Benchmark for KCd13 (Fm-3c)

Lattice constant a
- expt.: 13.79 Å
- expt.: 13.785 Å (diffraction)
- expt.: 13.803 Å (X-ray powder diffraction)
- calculated, GGA-PBEsol: 13.65 Å

Volume
- expt.: 23.39 Å³/atom (diffraction)
- calculated, r²SCAN: 23.69 Å³/atom
- calculated, GGA-PBEsol: 23 Å³/atom
- calculated, PET-OMat-S (machine-learned potential): 24.96 Å³/atom